First-principles data

- InAl2 (space group I4/mmm): PBE (remark: doubtful) mean carrier speed at the Fermi energy 11.46 10⁵ m/s
- AuCu3-type MgPd3: PBEsol (remark: doubtful) mean carrier speed at the Fermi energy 3.320 10⁵ m/s
- MoAl (space group Cmmm), +3% uniaxial deformation along [100]: r2SCAN (remark: doubtful) mean carrier speed at the Fermi energy 6.346 10⁵ m/s, energy difference ΔE with respect to the unstrained lattice 8.039 meV per atom
- L12 Pd3Au (space group Pm-3m), +1% biaxial strain in the (110) plane: RPBE (remark: doubtful) mean carrier speed at the Fermi energy 2.482 10⁵ m/s
- AuInClBr (space group Amm2), on the lattice of AgInClBr: TPSS mean carrier speed at the Fermi energy 4.588 10⁵ m/s
- NiCu (space group P-6m2): r2SCAN mean carrier speed at the Fermi energy 3.676 10⁵ m/s
- omega-phase titanium: PBEsol mean carrier speed at the Fermi energy 2.334 10⁵ m/s
- fcc copper, +2% equibiaxial strain in (001): PBE mean carrier speed at the Fermi energy 10.84 10⁵ m/s, energy difference ΔE with respect to the unstrained lattice 3.402 meV per atom, avg. in-plane stress (+ = tension) 2.150 GPa
- PbSiGe2 (space group P3m1), +1.5% equibiaxial strain in (0001): r2SCAN (remark: doubtful) mean carrier speed at the Fermi energy 3.606 10⁵ m/s
- Nb2CN (space group P4/mmm), sheared by +4.5% between the [001] and [110] axes: PBE mean carrier speed at the Fermi energy 7.535 10⁵ m/s, energy difference ΔE with respect to the unstrained lattice 9.472 meV per atom, shear stress τ 6.169 GPa
- L12 CuPt3 (space group Pm-3m): MS2 (remark: doubtful) mean carrier speed at the Fermi energy 4.167 10⁵ m/s
- rock-salt chromium(III) nitride (space group Fm-3m), -3% uniaxial deformation along [111]: PBE (remark: not the ground state) mean carrier speed at the Fermi energy 2.302 10⁵ m/s, DOS spin polarization near E_F 68.51 %, largest on-site spin moment 2.360 μB, σ (uniaxial, tension positive) -6.696 GPa [experiment: unstrained CrN (Fm-3m): ordered moment = 2.4 μB (for Cr, in the orthorhombic phase below the Néel point, by neutron diffraction)]